vacancy-ordered double perovskite Rb2SnCl6 (Fm-3m): calculated and measured properties

### Band gap
| source | value | notes |
|---|---|---|
| experiment | 4.42 eV | optical gap, powder, diffuse reflectance |
| GW (G0W0 from PBE) | 5.08 eV | calculated |
| GW (G0W0 from PBEsol) | 5.01 eV | calculated |
| DD-PBE0 | 5.64 eV | calculated |
| r2SCAN+D3(BJ) | 2.98 eV | calculated |
| PBE0@PBE | 4.63 eV | calculated |
| mTASK | 4.22 eV | calculated |
| r²SCAN | 3.05 eV | calculated |
| GGA-PBE | 2.53 eV | calculated |
| HSE | 3.89 eV | calculated |
| r2SCANh | 3.81 eV | calculated |
| GGA-PBEsol | 2.44 eV | calculated |
| GW (G0W0 from HSE06) | 5.66 eV | calculated |
| DD-RSH-CAM with spin-orbit coupling | 6.04 eV | calculated |
| LDA | 2.26 eV | calculated |

### Highest zone-center phonon (calculated without LO-TO splitting)
| source | value | notes |
|---|---|---|
| experiment | 318.2 cm⁻¹ | single crystal, 295 K, Raman |
| experiment | 318 cm⁻¹ | at room temperature, by Raman spectroscopy, on small crystals |
| r2SCAN+D3(BJ) | 313.6 cm⁻¹ | calculated |
| PET-OMAD-S (machine-learned potential) | 299.9 cm⁻¹ | calculated |
| r²SCAN | 308.2 cm⁻¹ | calculated |
| GGA-PBEsol | 299.2 cm⁻¹ | calculated |
| GGA-PBE | 285.6 cm⁻¹ | calculated |
| LDA | 316 cm⁻¹ | calculated |

### Volume
| source | value | notes |
|---|---|---|
| experiment | 28.94 Å³/atom | diffraction |
| SevenNet-l3i5+D3(BJ) (machine-learned potential) | 28.93 Å³/atom | calculated |
| HSE | 30.56 Å³/atom | calculated |
| GGA-PBE | 31.63 Å³/atom | calculated |
| HSEsol | 28.72 Å³/atom | calculated |
| LDA | 25.87 Å³/atom | calculated |
| rev-vdW-DF2 | 28.74 Å³/atom | calculated |
| PBEsol+D3 | 28.36 Å³/atom | calculated |
| PET-MAD-S 1.6 (machine-learned potential) | 29.1 Å³/atom | calculated |
| MS-B86bl | 34.43 Å³/atom | calculated |
| SCAN | 28.74 Å³/atom | calculated |
| r²SCAN | 29.1 Å³/atom | calculated |
| GGA-PBEsol | 28.53 Å³/atom | calculated |
| TM | 27.52 Å³/atom | calculated |
| HISS | 29.87 Å³/atom | calculated |